Calculated properties

Experimentally, TiH2 (Fm-3m) has a formation enthalpy of -140 kJ/mol. According to DFT (PBE), delta-titanium dihydride (space group Fm-3m) has a ΔE_f of -0.5 eV atom⁻¹.
At the MS2 level, SnGeO4 (space group Cmmm) shows a ΔE_f of -1.8 eV atom⁻¹.
According to rSCAN, cesium silver bismuth chloride double perovskite (space group Fm-3m) (remark: doubtful: it includes the strain energy of another functional's geometry) has a ΔE_f of -1.6 eV atom⁻¹.
According to DFT-LDA, WMoCAl (space group P3m1) has a ΔE_f of -0.1 eV atom⁻¹.
At the PET-OMAD-S (machine-learned potential) level, NbMo3 (space group Fm-3m) shows a ΔE_f of -0.1 eV atom⁻¹.
At the DFT (PBEsol) level, CuAl2-type CuIn2 shows a ΔE_f of 0.0 eV atom⁻¹.
At the DFT (PBEsol) level, ZrSiC2 (space group P63mc) shows a ΔE_f of 0.0 eV atom⁻¹.
At the PET-OMat-S (machine-learned potential) level, In2GaP2As (space group I-4m2) shows a ΔE_f of -0.3 eV atom⁻¹.
At the DFT (PBE) level, TiMoC (space group I-4m2) shows a ΔE_f of -0.4 eV atom⁻¹.
At the DFT (PBEsol) level, Sc4AgRh3 (space group Im-3m) shows a ΔE_f of -0.8 eV atom⁻¹.
According to DFT (PBEsol), defect chalcopyrite HgAl2Se4 has a ΔE_f of -0.7 eV atom⁻¹.
At the DFT (PBEsol) level, LaNi2P2 (space group I4/mmm) shows a ΔE_f of -1.1 eV atom⁻¹.
When La2O3 (P-3m1) is measured, the formation enthalpy is -1794.1 kJ/mol (298 K). According to DFT (PBE), hexagonal lanthana has a ΔE_f of -3.3 eV atom⁻¹.
At the r2SCAN meta-GGA level, BaAlGe (space group P-6m2) shows a ΔE_f of -0.6 eV atom⁻¹.
At the PET-MAD-S 1.6 (machine-learned potential) level, Nb3WAl2C2 (space group P3m1) shows a ΔE_f of -0.5 eV atom⁻¹.
According to r2SCAN meta-GGA, HfZrC2 (space group R-3m) has a ΔE_f of -1.1 eV atom⁻¹.
At the DFT (PBEsol) level, Zr3NbN4 (space group P4/mmm) shows a ΔE_f of -1.7 eV atom⁻¹.
According to r2SCAN meta-GGA, Cd2BeSeTe2 (space group I-4m2) has a ΔE_f of -0.6 eV atom⁻¹.
At the optB88-vdW level, RuTl2 (space group Fddd) (remark: doubtful: it includes the strain energy of another functional's geometry) shows a ΔE_f of 0.7 eV atom⁻¹.
According to MACE-MPA-0 (machine-learned potential), Nb2WCN2 (space group P-6m2) has a ΔE_f of -0.5 eV atom⁻¹.
In the lab, TiN (Fm-3m) shows a formation enthalpy of -338.1 kJ/mol (cubic, 298 K). According to DFT (PBE), rock-salt titanium mononitride has a ΔE_f of -1.7 eV atom⁻¹.
At the r2SCAN meta-GGA level, TaNbN2 (space group P-6m2) shows a ΔE_f of -1.3 eV atom⁻¹.
According to DFT-LDA, AlB2N2P (space group I-4m2) has a ΔE_f of -0.8 eV atom⁻¹.
At the DFT (PBE) level, ScAuGe (space group P63mc) shows a ΔE_f of -0.7 eV atom⁻¹.
At the DFT (PBE) level, PdAuInSb (space group P3m1) shows a ΔE_f of -0.3 eV atom⁻¹.
According to SevenNet-l3i5 (machine-learned potential), NbRuCo2 (space group P4/mmm) has a ΔE_f of -0.1 eV atom⁻¹.
As measured, LaSn3 (Pm-3m) has a formation enthalpy of -243 kJ/mol (give or take 0.021, by direct calorimetry). At the SCAN level, L12 LaSn3 (space group Pm-3m) shows a ΔE_f of -0.6 eV atom⁻¹.
At the AM05 level, gamma-CuTi-type ZrAg shows a ΔE_f of -0.1 eV atom⁻¹.
Experimentally, LaB6 (Pm-3m) has a formation enthalpy of -400.4 kJ/mol (298 K, solution calorimetry in Pt). At the MACE-MPA-0 (machine-learned potential) level, LaB6 (space group Pm-3m) shows a ΔE_f of -0.6 eV atom⁻¹.
At the r2SCAN meta-GGA level, Ti2InGe (space group P63/mmc) shows a ΔE_f of -0.3 eV atom⁻¹.
According to LAK, KScTe2 (space group R-3m) has a ΔE_f of -1.4 eV atom⁻¹.
According to optB86b-vdW, Hf2TaC3 (space group P-3m1) has a ΔE_f of -1.0 eV atom⁻¹.